First-principles data

## Mg₂Sc₂Au₂AgZn (P4̄m2)
r2SCAN results
300 K lattice-scattering resistivity in the basal plane: 19.44 micro-ohm cm
e-ph resistivity at 300 K (I ∥ c): 20.10 micro-ohm cm
electron-phonon coupling strength λ: 0.418
electron mean free path λ (300 K): 6.339 nm

## β-MoNi₄
r2SCAN results
300 K lattice-scattering resistivity in the basal plane: 38.73 micro-ohm cm
e-ph resistivity at 300 K (I ∥ c): 26.49 micro-ohm cm
electron-phonon coupling strength λ: 0.316
electron mean free path λ (300 K): 3.765 nm
experiment: resistivity 48 μΩ cm (298 K)

## MoCuNi₂ (I4̄m2)
r2SCAN results
300 K lattice-scattering resistivity in the basal plane: 26.92 micro-ohm cm
e-ph resistivity at 300 K (I ∥ c): 148.6 micro-ohm cm
electron-phonon coupling strength λ: 0.399
electron mean free path λ (300 K): 2.895 nm

## HfLi (P4/nmm)
PBEsol results
300 K lattice-scattering resistivity in the basal plane: 28.88 micro-ohm cm
e-ph resistivity at 300 K (I ∥ c): 33.59 micro-ohm cm
electron-phonon coupling strength λ: 0.329
electron mean free path λ (300 K): 6.273 nm

## Zr₆AgP₂ (P6̄2m)
r2SCAN results
300 K lattice-scattering resistivity in the basal plane: 124.4 micro-ohm cm
e-ph resistivity at 300 K (I ∥ c): 49.84 micro-ohm cm
electron-phonon coupling strength λ: 0.643
electron mean free path λ (300 K): 2.374 nm

## TaPtRhZn (I4̄m2)
r2SCAN results
300 K lattice-scattering resistivity in the basal plane: 40.99 micro-ohm cm
e-ph resistivity at 300 K (I ∥ c): 14.01 micro-ohm cm
electron-phonon coupling strength λ: 0.178
electron mean free path λ (300 K): 18.18 nm

## MgHf₂Zn (P4mm)
r2SCAN results
300 K lattice-scattering resistivity in the basal plane: 33.57 micro-ohm cm
e-ph resistivity at 300 K (I ∥ c): 38.42 micro-ohm cm
electron-phonon coupling strength λ: 0.493
electron mean free path λ (300 K): 4.799 nm

## CaScB₄ (P6/mmm)
r2SCAN results
300 K lattice-scattering resistivity in the basal plane: 12.92 micro-ohm cm
e-ph resistivity at 300 K (I ∥ c): 136.2 micro-ohm cm
electron-phonon coupling strength λ: 0.294
electron mean free path λ (300 K): 11.27 nm

## Zr6CN5 (P-3m1)
r2SCAN results
300 K lattice-scattering resistivity in the basal plane: 16.70 micro-ohm cm
e-ph resistivity at 300 K (I ∥ c): 21.75 micro-ohm cm
electron-phonon coupling strength λ: 0.704
electron mean free path λ (300 K): 5.416 nm

## Mo₂Si₂C (P6₃/mmc)
r2SCAN results
300 K lattice-scattering resistivity in the basal plane: 36.34 micro-ohm cm
e-ph resistivity at 300 K (I ∥ c): 70.88 micro-ohm cm
electron-phonon coupling strength λ: 1.019
electron mean free path λ (300 K): 2.728 nm

## Lu2AuCuGe2 (P3m1)
PBEsol results
remark: doubtful
300 K lattice-scattering resistivity in the basal plane: 30.03 micro-ohm cm
e-ph resistivity at 300 K (I ∥ c): 89.71 micro-ohm cm
electron-phonon coupling strength λ: 0.118
electron mean free path λ (300 K): 19.66 nm

## AlB2-type ZrB₂ (P6/mmm)
PBEsol results
300 K lattice-scattering resistivity in the basal plane: 4.495 micro-ohm cm
e-ph resistivity at 300 K (I ∥ c): 5.615 micro-ohm cm
electron-phonon coupling strength λ: 0.114
electron mean free path λ (300 K): 50.49 nm
experiment: resistivity 10 μΩ cm (AlB2-type hexagonal, ceramic, 300 K, four-probe ac resistivity), resistivity 9.2 μΩ cm (hexagonal)

## Hf3NbAl2C2 (P3m1)
r2SCAN results
300 K lattice-scattering resistivity in the basal plane: 21.18 micro-ohm cm
e-ph resistivity at 300 K (I ∥ c): 49.32 micro-ohm cm
electron-phonon coupling strength λ: 0.288
electron mean free path λ (300 K): 8.876 nm

## Hf₂Ge (I4/mcm)
PBEsol results
300 K lattice-scattering resistivity in the basal plane: 34.05 micro-ohm cm
e-ph resistivity at 300 K (I ∥ c): 12.73 micro-ohm cm
electron mean free path λ (300 K): 9.051 nm
experiment: resistivity 40 μΩ cm (polycrystal, 293 K, four-probe)

## YZrSnC (P6₃mc)
r2SCAN results
300 K lattice-scattering resistivity in the basal plane: 14.88 micro-ohm cm
e-ph resistivity at 300 K (I ∥ c): 241.0 micro-ohm cm
electron-phonon coupling strength λ: 0.243
electron mean free path λ (300 K): 12.14 nm

## Pd₂Si (P4/nmm)
PBEsol results
remark: doubtful
300 K lattice-scattering resistivity in the basal plane: 18.94 micro-ohm cm
experiment: Pd2Si (Fe2P type, P-62m): resistivity 18.9 μΩ cm (single crystal, in the basal plane, 298 K)